Computed values

| Crystal | Space group | System | Method | Remark | Highest optical phonon frequency at Γ [cm⁻¹] | experiment |
|---|---|---|---|---|---|---|
| rhombohedral Al2As2In3P3 | R3m | pressurized to 1.5 GPa | GFN1-xTB (tight binding) | without LO-TO splitting | 412 | - |
| tetragonal NbAs (niobium arsenide) | I4_1md | under biaxial strain of +2.4% in the (100) plane | SOGGA11 | without LO-TO splitting | 249 | unstrained NbAs (non-centrosymmetric body-centred tetragonal (NbAs type), I41md): highest zone-centre phonon = 268.2 cm⁻¹ (single crystal, 300 K, polarized micro-Raman) |
| tetragonal Hf2OTi2 | P4/mmm | at the lattice parameters of Hf2Zr2O | BEEF-vdW | without LO-TO splitting | 395 | - |
| ScSbSe | P4/nmm | +3% uniaxial strain along [001] | HSE06 | without LO-TO splitting | 256 | - |
| rhombohedral Cu5Si (pentacopper silicide) | R32 | - | r²SCAN | without LO-TO splitting | 288 | - |
| monoclinic InO4Rb2Tl | P2/m | under biaxial strain of +2% in the (010) plane | r²SCAN | without LO-TO splitting | 456 | - |
| trigonal S2Se4Sn2V | P3m1 | at the lattice parameters of TaSn2S2Se4 | rVV10 | without LO-TO splitting | 306 | - |
| rhombohedral Ga3InO8Zn2 | R-3m | - | PBEsol | without LO-TO splitting | 650 | - |